Simulation summary

perovskite BaZrS3 (space group Pnma)
functional: vdW-DF3-opt2
lattice constant a: 7.097 Å
cell length b: 9.972 Å
unit-cell parameter c: 6.967 Å
observed: a = 7.064, b = 9.984, c = 7.022 Å (powder X-ray diffraction, on the paper's own axes)

rock-salt RbI (space group Fm-3m)
functional: rVV10
lattice constant a: 7.306 Å
observed: a = 7.34 Å (298 K)

manganese distannide (space group I4/mcm, no. 140)
functional: r2SCANh
lattice constant a: 6.779 Å
unit-cell parameter c: 5.629 Å
observed: a = 6.66 Å (tI12)

AgBiP2Se6 (space group R-3, no. 148)
functional: AM05
remark: it relaxed far from the starting structure
lattice constant a: 6.636 Å
unit-cell parameter c: 65.948 Å
observed: a = 6.652, c = 39.615 Å (single crystal, 298 K, single-crystal X-ray diffraction)

La10OSe14 (space group I41/acd)
functional: rVV10
lattice constant a: 16.116 Å
unit-cell parameter c: 21.358 Å
observed: a = 15.888, c = 21.014 Å (153 K, diffraction)

zirconium trichloride (space group P63/mcm, no. 193)
functional: BEEF-vdW
lattice constant a: 6.683 Å
unit-cell parameter c: 6.092 Å
observed: a = 6.384, c = 6.134 Å (powder, Guinier X-ray diffraction)

scheelite-type europium(II) tungstate
functional: r2SCANh
lattice constant a: 5.400 Å
unit-cell parameter c: 11.842 Å
observed: a = 5.411, c = 11.936 Å (scheelite type)

1T-ZrS2 (space group P-3m1)
functional: revTPSS
remark: it relaxed far from the starting structure
lattice constant a: 3.662 Å
unit-cell parameter c: 7.569 Å
observed: a = 3.662, c = 5.813 Å (octahedral coordination)

CsCdInTe3 (space group C2/c, no. 15)
functional: BLYP
lattice constant a: 13.243 Å
cell length b: 13.242 Å
unit-cell parameter c: 25.419 Å
beta: 97.48 degrees

rock-salt rubidium bromide (space group Fm-3m, no. 225)
functional: revTPSS
lattice constant a: 6.999 Å
observed: a = 6.84 Å (rock-salt)

beta-caesium sulfate
functional: LDA
lattice constant a: 7.994 Å
cell length b: 6.075 Å
unit-cell parameter c: 10.634 Å
observed: a = 8.239, b = 6.256, c = 10.937 Å (diffraction, on the paper's own axes)

Heusler Pd2HfAl (space group Fm-3m, no. 225)
functional: PBE0
lattice constant a: 6.394 Å
observed: a = 6.37 Å (L2_1, polycrystal, powder XRD Rietveld)

Li3NiCoMnO6 (space group C2, no. 5)
functional: RPBE
lattice constant a: 5.059 Å
cell length b: 8.718 Å
unit-cell parameter c: 5.123 Å
beta: 109.36 degrees

Ni2MnGa (space group Fm-3m)
functional: optB88-vdW
lattice constant a: 5.796 Å
observed: a = 5.82 Å (L2_1 austenite)

natrotantite (Na2Ta4O11)
functional: rVV10
lattice constant a: 6.293 Å
unit-cell parameter c: 37.075 Å
observed: a = 6.209, c = 36.609 Å (natrotantite)

hexagonal perovskite Ba5Nb4O15
functional: revTPSS
lattice constant a: 5.806 Å
unit-cell parameter c: 11.794 Å
observed: a = 5.79, c = 11.75 Å (Ba5Ta4O15 type)

double perovskite cesium sodium bismuth chloride
functional: optB88-vdW
lattice constant a: 10.829 Å
observed: a = 10.839 Å (cubic double perovskite, single crystal, 300 K, X-ray diffraction)

tetragonal barium acetylide (space group I4/mmm, no. 139)
functional: RPBE
lattice constant a: 4.469 Å
unit-cell parameter c: 7.300 Å
observed: a = 4.39, c = 7.04 Å (tetragonal CaC2 type)

cobalt diphosphide (space group P21/c, no. 14)
functional: vdW-DF2
lattice constant a: 5.734 Å
cell length b: 5.724 Å
unit-cell parameter c: 5.784 Å
beta: 113.41 degrees
observed: a = 5.55, b = 5.54, c = 5.61 Å (powder, on the paper's own axes)

La4FeSb2Se10 (space group Pbcm, no. 57)
functional: r2SCAN+D3
remark: D3 may have made this false
lattice constant a: 15.605 Å
cell length b: 7.924 Å
unit-cell parameter c: 13.844 Å
observed: a = 15.596, b = 7.869, c = 13.96 Å (293 K, diffraction, on the paper's own axes)

zinc-blende boron phosphide
functional: r2SCAN0
lattice constant a: 4.520 Å
observed: a = 4.53 Å (cubic)

FeB-type zirconium monosilicide
functional: revPBE
lattice constant a: 7.044 Å
cell length b: 3.818 Å
unit-cell parameter c: 5.344 Å
observed: a = 6.993, b = 3.784, c = 5.3 Å (powder, Debye-Scherrer XRD, on the paper's own axes)

Re3B (space group Cmcm)
functional: optB86b-vdW
lattice constant a: 2.896 Å
cell length b: 9.378 Å
unit-cell parameter c: 7.308 Å
observed: a = 2.89, b = 9.313, c = 7.258 Å (diffraction, on the paper's own axes)

HgIn2S4 (space group Fd-3m)
functional: revTPSS
lattice constant a: 10.965 Å
observed: a = 10.812 Å (spinel)

2D layered perovskite cesium antimony iodide
functional: PBE
lattice constant a: 8.663 Å
unit-cell parameter c: 10.648 Å
observed: a = 8.407, c = 10.399 Å (layered polymorph, 300 K, powder XRD)

rhenium(III) chloride (space group R-3m, no. 166)
functional: PBE0
remark: it relaxed far from the starting structure
lattice constant a: 10.245 Å
unit-cell parameter c: 24.996 Å
observed: a = 10.33, c = 20.36 Å (diffraction)

barium copper sulfur fluoride (space group P4/nmm, no. 129)
functional: AM05
lattice constant a: 4.051 Å
unit-cell parameter c: 8.991 Å
observed: a = 4.123, c = 9.033 Å

Tl4Ta2S11 (space group P-1, no. 2)
functional: PBE0
lattice constant a: 8.230 Å
cell length b: 9.189 Å
unit-cell parameter c: 13.364 Å
α: 72.06 degrees
beta: 88.87 degrees
interaxial angle gamma: 84.41 degrees

thallous oxide (space group R-3m, no. 166)
functional: revPBE
remark: it relaxed far from the starting structure
lattice constant a: 3.686 Å
unit-cell parameter c: 59.035 Å
observed: a = 3.516, c = 37.84 Å (anti-CdI2 polytype, rhombohedral)

A15 V3Si (space group Pm-3n)
functional: HSE06
lattice constant a: 4.659 Å
observed: a = 4.728 Å (A15)

beta-germanium(IV) sulfide
functional: HSEsol
lattice constant a: 6.727 Å
cell length b: 16.159 Å
unit-cell parameter c: 12.161 Å
beta: 91.17 degrees
observed: a = 6.695, b = 16.037, c = 11.423 Å (monoclinic layered, single crystal, 300 K, single-crystal X-ray diffraction, on the paper's own axes)

AlB2-type yttrium diboride (space group P6/mmm, no. 191)
functional: HSE06
lattice constant a: 3.286 Å
unit-cell parameter c: 3.851 Å
observed: a = 3.29, c = 3.835 Å (diffraction)